First-principles data

According to r²SCAN, NiLaAsN (P4/nmm, tetragonal) has a ρ of 6.46 g cm⁻³, a ΔE vs. competing phases of 207 meV/atom, a crystal binding energy relative to isolated atoms of 4.88 eV atom⁻¹ and a DOS at the Fermi level of 0.46 per eV per atom.
At the r2SCAN+rVV10 level, double perovskite BiKCs₂Cl₆ shows a ρ of 3.43 g cm⁻³, a ΔE vs. competing phases of 24 meV/atom and a crystal binding energy relative to isolated atoms of 3.23 eV atom⁻¹.
Measurements on Ag3PS4 (Pmn21) find a volume of 21.32 Å³/atom (diffraction). According to r²SCAN, Ag₃PS₄ (Pmn2₁, orthorhombic) has a volume of 21.5 Å³ per atom.
Experiment gives ZrS2 (P-3m1) a thermal conductivity of 2.22 W/(m K). At the Boltzmann equation in r2SCAN+rVV10 level, 1T-ZrS₂ (P3̄m1, trigonal) shows a mean κ_lat at T = 300 K obtained by solving the phonon Boltzmann equation with r2SCAN force constants of 12.27 W m-1 K-1, a lattice thermal conductivity along the least conductive direction at 300 K (BTE, r2SCAN) of 3.46 W m-1 K-1, a ratio of coherence conductivity κc to total lattice thermal conductivity κL at 300 K (BTE with the r2SCAN functional) of 1 %, a mode-averaged phonon linewidth normalized by frequency at 300 K in r2SCAN with van der Waals corrections of 3.8 % and a maximum-to-minimum directional phonon thermal conductivity ratio at 300 K from vdW-corrected r²SCAN of 4.8.
At the r2SCAN+rVV10 level, Hg₅ZrHf₃ (I4mm, tetragonal) shows a ρ of 14.62 g cm⁻³, a ΔE vs. competing phases of 24 meV/atom, a crystal binding energy relative to isolated atoms of 3.45 eV atom⁻¹ and a DOS at the Fermi level of 0.59 per eV per atom.
At the HSE level, Li4(CN2)F2 (R-3m) shows a volume of 10.1 Å³ per atom.
According to r²SCAN, ZnTc₂Ti₃Zr₂ (P4/mmm, tetragonal) has an E_form of -0.31 eV atom⁻¹.
At the r2SCAN+rVV10 level, KAg5Se (Cmcm) shows a max. eigenvalue of the ωp tensor of 4.65 eV and a difference between the maximum and minimum plasma frequencies of 3.76 eV.
According to GGA-PBEsol, CuScSiH (P6̄m2, hexagonal) has an E_form of -0.54 eV atom⁻¹.
At the r2SCAN+rVV10 level, TlCs₂AsI₆ (R3̄, rhombohedral) shows an effective hole mass mh* along the direction of largest mass of 0.13 m_0, a splitting between the top two valence bands at the VBM of 1.20 eV, a closest approach in energy of the next band to the lowest conduction band in the vicinity of the CBM of 0.00 eV, a closest approach in energy of the top valence band to the next lower band around the VBM of 1.11 eV, a highest conduction- or valence-band effective mass m* in any direction of 0.32 m_0 and a larger of the electron and hole density-of-states effective masses of 0.67 m_0.
At the a learned potential, which relaxed it where DFT didn't level, BePtLa (P2₁3, cubic) shows a MLFF-relaxed volume of 20.03 Å³ per atom, a formation energy after relaxation with a machine-learned potential only of -0.701 eV atom⁻¹ and an energy above the hull after geometry optimization with a machine-learning force field alone of 97 meV/atom.
At the r²SCAN level, CaMgAl (Imma) shows a solar absorption efficiency of a flat surface of 30 %, a LSPR quality factor −ε′/ε″ (λ = 300 nm) of 0.90, a 300 nm reflectivity of 58 % and a T_vis (daylight, 10 nm thick film) of 33 %.